DFT results

Compound; Symmetry; System; Theory; Remark; Result; lab value
cubic CdNa₂Ge; No. 216; -; DFT-PBE; -; "near-Fermi-level density of states (DOS, window half-width ≈ 0.2 eV) 0.122 states/eV per atom; arithmetic mean of the Voigt and Reuss shear moduli 13.56 GPa; Hill Young's modulus EH 35.25 GPa; C11 42.55 GPa; C12 22.83 GPa; C44 16.78 GPa"; -
tetragonal Nb₂S₅; No. 139; -; SevenNet-0 (machine-learned potential); -; lowest zone-centre optic mode frequency (negative when imaginary) -93.33 cm^-1; -
orthorhombic CuK₂Sb; No. 63; under biaxial strain of +2% in the (001) plane; DFT-PBEsol; -; calculated minimum direct energy gap 1.275 eV; -
PbAs2O6; P-31m; at 7.5 GPa; DFT-PBEsol; -; relative volume change -5.508 %; -
tetragonal ZnMgNa₂As₂; No. 115; under biaxial strain of -2% in the (001) plane; DFT-PBEsol; -; out-of-plane strain normal to (001) 1.108 %; -
Sn4S5Se3; R3m; -2.25% uniaxial strain along [1-100]; PET-OMAD-S (machine-learned potential); -; "E_strain 2.595 meV/atom; uniaxial stress (+ tensile, − compressive) -1.552 GPa"; -
MoSTe; -; free-standing 2D crystal; RPBE; doubtful; CBM depth below vacuum 3.34 eV; -
rhombohedral ordered GaP₀.₆As₀.₄; No. 160; -; DFT-PBE; -; "ρ_calc 4.471 g/cm³; average distance from each atom to its closest neighbor 2.407 Å; length of lattice vector a 3.960 Å; c-axis length 48.52 Å; mean distance between the gallium site and the 4 closest atoms 2.426 Å"; -
SnGe9; Imm2; -; GFN1-xTB (tight binding); -; bulk elastic modulus 69 GPa; -
rhombohedral HfSnZn₂O₆; No. 146; -; DFT-PBE; -; V/N 11.8 Å^3/atom; -
Cr3NiP4O16; Pm; -; DFT-r2SCAN; -; largest local magnetic moment (spin contribution) 2.840 μ_B; -
monoclinic CdZnSSe; No. 6; uniaxial strain ∥ [010]: +2%, transverse dimensions constant; DFT-r2SCAN; -; calculated energy band gap 1.40 eV; Cd0.5Zn0.5S0.5Se0.5 (wurtzite, P63mc): band gap = 2.43 eV (film, 300 K, optical transmission)
tetragonal TiZrSr₂O₆; No. 123; at 5 GPa; DFT (LDA); -; V/N 12.3 Å^3/atom; -
BCT-zinc(II) oxide; -; -; DFT-PBE; -; lowest zone-centre optic mode frequency (negative when imaginary) 45.24 cm^-1; -
Si2CGe; R3m; -; revPBE; -; "near-Fermi-level density of states (DOS, window half-width ≈ 0.2 eV) 0.220 states/eV per atom; mean carrier speed at the Fermi energy 5.919 10⁵ m/s"; -
rhombohedral Zn₂AuPd₄Zr; No. 166; at 5 GPa; DFT-PBE; -; near-Fermi-level density of states (DOS, window half-width ≈ 0.2 eV) 0.552 states/eV per atom; -
cubic NiCo₃Si₈; No. 221; under biaxial strain of -1.5% in the (110) plane; DFT-PBE; -; "ρ_calc 5.026 g/cm³; average distance from each atom to its closest neighbor 2.297 Å; minimum first-shell distance around Co 2.295 Å; longest Co bond length in the first coordination shell 2.316 Å; out-of-plane strain normal to (110) 1.223 %"; -
trigonal Sn₆S; No. 163; under biaxial strain of +0.5% in the (0001) plane; rev-vdW-DF2; -; out-of-plane strain normal to (0001) -0.427 %; -
monoclinic MnSbSe₂I; No. 12; under biaxial strain of +3% in the (001) plane; DFT-PBE; -; calculated energy band gap 0.39 eV; -
MnCoAl2; P4/mmm; -1.2% biaxial strain in the (110) plane; DFT-PBEsol; -; "length of lattice vector a 4.074 Å; c-axis length 2.801 Å; ρ_calc 5.996 g/cm³; average distance from each atom to its closest neighbor 2.472 Å; minimum first-shell distance around Al 2.472 Å; longest Al bond length in the first coordination shell 2.472 Å"; -
tetragonal ordered Sn₀.₂₅Si₀.₂₅Ge₀.₅; No. 115; +3.6% [001] uniaxial strain; DFT-HSE06; -; calculated energy band gap 0.25 eV; -
Ga3PAs2; Cm; -; DFT-PBE; -; mh* (harmonic average over directions) 0.107 m_0; -
tetragonal AgRbO; No. 139; under biaxial strain of -1.5% in the (100) plane; DFT-PBEsol; -; V/N 23.4 Å^3/atom; unstrained AgRbO (I4/mmm): volume = 23.74 Å³/atom (diffraction)
monoclinic WTaV₂C₄; No. 12; -; PET-OMat-S (machine-learned potential); -; "arithmetic mean of the Voigt and Reuss shear moduli 174.5 GPa; Hill Young's modulus EH 436.6 GPa; ν (Hill average) 0.251; isotropic aggregate VP 7.008 km s⁻¹; vt (polycrystal) 4.042 km s⁻¹; θD from the mean sound velocity 620.2 K"; -
WMoTe4; P-6m2; -; rev-vdW-DF2; -; formation energy -0.15 eV atom⁻¹; -
tetragonal Sr₂SbF; No. 123; -; RPBE; -; θD from the mean sound velocity 252.4 K; -
cubic Os₂RbSe₆; No. 227; -; MACE-MPA-0 (machine-learned potential); -; lowest zone-centre optic mode frequency (negative when imaginary) -62.26 cm^-1; -
monoclinic cadmium metastannate; No. 8; -; DFT-PBE; -; "minimum first-shell distance around Cd 2.228 Å; longest Cd bond length in the first coordination shell 2.343 Å"; -
Mo2GeSi3; Amm2; -; DFT-r2SCAN; -; V/N 13.8 Å^3/atom; -
orthorhombic Zr₂PbBaO₆; No. 38; -; DFT-PBEsol; doubtful; mh* (harmonic average over directions) 1.621 m_0; -
GeSn2N4; P21/m; +3% uniaxial strain along [001], other dimensions held; DFT-r2SCAN; -; "E_strain 8.376 meV/atom; uniaxial stress (+ tensile, − compressive) 6.236 GPa"; -
rhombohedral AlScY₆N₈; No. 166; -; DFT-r2SCAN; -; mh* (harmonic average over directions) 0.426 m_0; -